DFT results

* Zr2O (zirconium oxide) [No. 58]: r2SCAN calculated band gap 0.0 eV
* Ti4Ru5Sb2 [P3m1]: r2SCAN calculated band gap 0.6 eV
* MgB2C2 [No. 140]: r2SCAN calculated band gap 1.2 eV
* NaBaIrH6 (sodium barium iridium hydride) [No. 216]: GW (G₀W₀@r2SCAN) calculated band gap 5.2 eV
* Ba-Pt-Cd compound BaPt2Cd2 [No. 139]: r2SCAN calculated band gap 0.0 eV
* KInSnTe4 (potassium indium tin telluride) [No. 71]: HSE06 calculated band gap 0.0 eV
* CsCaPd2H4 (cesium calcium palladium hydride) [No. 123]: r2SCAN calculated band gap 0.0 eV
* ThTaN3 (thorium tantalum nitride) [No. 161]: HSE06 calculated band gap 2.9 eV
* Rh3S4 (rhodium sulfide) [No. 12]: r2SCAN calculated band gap 0.0 eV
* ordered Mg0.5Cd0.5SiAs2 [No. 82]: HSE06 with spin-orbit coupling calculated band gap 1.8 eV
* Pb2SnBrF5 [No. 99]: r2SCAN+rVV10 calculated band gap 3.0 eV
* IrSeBr [No. 59]: HSE06 calculated band gap 0.6 eV
* CaMg3SiN4 [No. 88]: HSE06 calculated band gap 3.7 eV
* laurionite-type Pb(OH)I: HSE06 calculated band gap 3.7 eV
* As2Se3 [No. 166]: r2SCAN calculated band gap 0.6 eV [experiment: As2Se3 (amorphous): optical gap 1.76 eV (Tauc plot)]
* HgSnCl3 (mercury tin chloride) [No. 12]: HSE06 calculated band gap 3.0 eV
* CoTaO4 (cobalt tantalum oxide) [No. 13]: r2SCAN calculated band gap 1.2 eV
* HgPt3Se2 (mercury platinum selenide) [No. 166]: r2SCAN+D4 calculated band gap 0.0 eV
* Cs3AsO4 [Imm2]: HSE06 calculated band gap 5.0 eV
* YBiO2Se [No. 107]: r2SCAN calculated band gap 2.0 eV
* Li2CaTi2N4 (lithium calcium titanium nitride) [No. 142]: HSE06 calculated band gap 3.5 eV
* Li-Mg-Au-Cd compound Li2Mg2AuCd5 [No. 166]: r2SCAN calculated band gap 0.0 eV
* SnNb2O6 (tin niobium oxide) [No. 15]: HSE06 calculated band gap 2.5 eV [experiment: optical gap 2.33 eV (roughly, with about 2.45 eV in most powders from a flux, at an unstated temperature, by diffuse reflectance)]
* Na3Cu4S4 (sodium copper sulfide) [No. 10]: PBEsol calculated band gap 0.0 eV [experiment: Na3Cu4S4 (Pbam): band gap 0 eV (metallic, no gap)]
* Si8B2As4O25 [No. 146]: HSE06 calculated band gap 5.8 eV
* Ca2ZnP2 (calcium zinc phosphide) [No. 72]: r2SCAN calculated band gap 0.8 eV
* Cu2ZnSiS4 [No. 31]: r2SCAN calculated band gap 1.8 eV [experiment: band gap 3.04 eV (orthorhombic, wurtzite-derived)]
* CaMgNiAl2Si [No. 63]: r2SCAN calculated band gap 0.0 eV
* TlNbO3 (thallium niobium oxide) [No. 15]: DD-r2SCANH with spin-orbit coupling calculated band gap 1.8 eV
* Tl3InBrCl3 [No. 160]: r2SCAN+rVV10 calculated band gap 2.0 eV
* Bi2HgSe2Cl4 [C2/m]: HSE06 calculated band gap 2.3 eV
* La-Rh-Pd-Ga compound LaRh5Pd2Ga9 [No. 107]: r2SCAN calculated band gap 0.0 eV